First-principles data

We ran r2SCAN meta-GGA on Lu2Hf4O11 (space group Cm) and found that its volumetric mass density is 10.19 g/cc, its ΔE vs. competing phases is 34 meV per atom and its atomisation energy per atom is 7.64 eV/atom.
When hexagonal Ir₂K₃O₉Y (space group P6̄m2, no. 187) is calculated with r2SCAN meta-GGA, the volumetric mass density is 5.54 g/cc, the ΔE vs. competing phases is 59 meV per atom and the atomisation energy per atom is 4.73 eV/atom.
When RbCdAs (space group P63/mmc) is calculated with DD-RSH-CAM with spin-orbit coupling, the calculated band gap is 0.47 eV.
When orthorhombic H₂P₂Si (space group Fdd2, no. 43) is calculated with r2SCAN meta-GGA, the volumetric mass density is 1.88 g/cc, the ΔE vs. competing phases is 31 meV per atom and the atomisation energy per atom is 3.29 eV/atom.
We ran r2SCAN+U on orthorhombic CrO₅Ti₂ (space group Cmmm, no. 65) and found that its net spin moment is 0.00 μ_B/atom.
We ran r2SCAN+U on NaMnBr4 (space group Fdd2) and found that its V/N is 29.2 Å3/atom.
When tetragonal Co₂GeMg₄O₈ (space group I4/mmm, no. 139) is calculated with HSE06 hybrid DFT, the net spin moment is 0.00 μ_B/atom.
When cubic Cd₂Mg₃Pd₂Sc₅ (space group F4̄3m, no. 216) is calculated with r2SCAN meta-GGA, the volumetric mass density is 4.72 g/cc, the ΔE vs. competing phases is 6 meV per atom, the atomisation energy per atom is 3.40 eV/atom and the total DOS at the Fermi energy is 0.72 per eV per atom.
We ran r2SCAN meta-GGA on trigonal Ni₅Sr (space group P3̄, no. 147) (remark: the magnetic order is undecided) and found that its net spin moment is 0.00 μ_B/atom.
In the lab, Co2FeGe (Fm-3m) shows a formation enthalpy of -46 kJ/mol, or -0.12 eV per atom (give or take 0.022, at 298 K, by direct synthesis calorimetry). When full-Heusler Co₂FeGe is calculated with DFT (PBE), the E_f is -0.15 eV/atom.
When orthorhombic magnesium hydroxyfluoride (Mg(OH)F) (space group Pnma, no. 62) is calculated with r2SCAN meta-GGA, the net spin moment is 0.00 μ_B/atom.
When rhombohedral Ca₂FeNbO₆ (space group R3, no. 146) (element: Li) is calculated with r2SCAN+U, the mean binding energy of lithium in the interstices is 1.79 eV/atom, the average open-circuit voltage (OCV) for Li insertion is 1.79 V, the volumetric swelling on lithium uptake is 3.2 %, the E_hull of the Li-filled phase (that phase excluded from the hull) is 53 meV per atom and the maximum strain on full Li insertion is 1.1 %.
When Nb2ReRu (space group Fm-3m) is calculated with DFT (PBE), the bulk elastic modulus is 250 GPa.
We ran r2SCAN with independent particles and G0W0's gap, at long wavelengths on orthorhombic P₂S₆Ti (space group Fdd2, no. 43) (gap: G0W0, wavelength: 589, thickness: 500) and found that its long-wavelength refractive index (IPA) is 2.36 and its Δn(ω→0) in the IPA is 0.274.
We ran r2SCAN meta-GGA on tetragonal BaCaP₄Rh₄ (space group P4/mmm, no. 123) and found that its E_f is -1.07 eV/atom.
We ran DFT (PBE) on rhombohedral Au₇La₂Sb₃ (space group R32, no. 155) and found that its E_f is -0.51 eV/atom.